DFT results

According to LAK, orthorhombic ZrGeTe4 [No. 36] has an energy of formation of -0.52 eV/atom.

According to B3LYP, monoclinic Hg3Bi2S2Cl8 [No. 12] has an energy of formation of -0.74 eV/atom.

According to r2SCAN0, ferberite (ferrous tungstate) [No. 13] has an energy of formation of -2.19 eV/atom. Measurements on it find a formation enthalpy of -1155 kJ/mol, or -1.9951 eV/atom (298 K).

At the r2SCAN meta-GGA level, δ′-Al3Li [No. 221] shows an energy of formation of -0.08 eV/atom.

At the PBE0 level, tetragonal dodecacalcium hepta-aluminate (Ca12Al14O33) [No. 82] shows an energy of formation of -3.16 eV/atom. Measurements on Ca12Al14O33 (I-43d) find a formation enthalpy of -19374 kJ/mol (298 K).

According to r2SCAN meta-GGA, trigonal Bi2Mg2Ca [No. 164] has an energy of formation of -0.71 eV/atom.

According to BLYP, WTe2 [Pmn21] (remark: it relaxed far from the starting structure) has an energy of formation of -0.07 eV/atom. As measured, it has a formation enthalpy of -38 kJ/mol, or -0.131 eV/atom (single crystal, 298.15 K, fluorine combustion calorimetry).

At the BEEF-vdW level, LuCd4O(BO3)3 [Cm] shows an energy of formation of -2.04 eV/atom.

At the r2SCAN meta-GGA level, β-K2SO4-type thallous selenate shows an energy of formation of -0.91 eV/atom. In the lab, Tl2SeO4 (Pnma) shows a formation enthalpy of -635.8 kJ/mol (298.15 K, solubility measurements).

According to revPBE+D3, Ni3B [Pnma] has an energy of formation of -0.29 eV/atom. As measured, it has a formation enthalpy of -88.9 kJ/mol (orthorhombic, 298 K).

At the revPBE level, cubic Fe4PrP12 [No. 204] shows an energy of formation of -0.56 eV/atom.

According to r2SCAN+rVV10, corrected for spin-orbit coupling, K3SmGa3B12S12I [P6322] has an energy of formation of -0.92 eV/atom.

At the BEEF-vdW level, CsCl-type PtSc shows an energy of formation of -1.21 eV/atom. When PtSc (Pm-3m) is measured, the formation enthalpy is -209.6 kJ/mol.

At the OFR2 level, Heusler Ru2TiSn [Fm-3m] shows an energy of formation of -0.59 eV/atom.

According to HSEsol, ErFeO3 [Pnma] has an energy of formation of -2.88 eV/atom. When it is measured, the formation enthalpy is -1400 kJ/mol (298.15 K, solid-state electrochemical cells and DSC).

According to BLYP, cubic La3Te4 [No. 220] has an energy of formation of -1.60 eV/atom.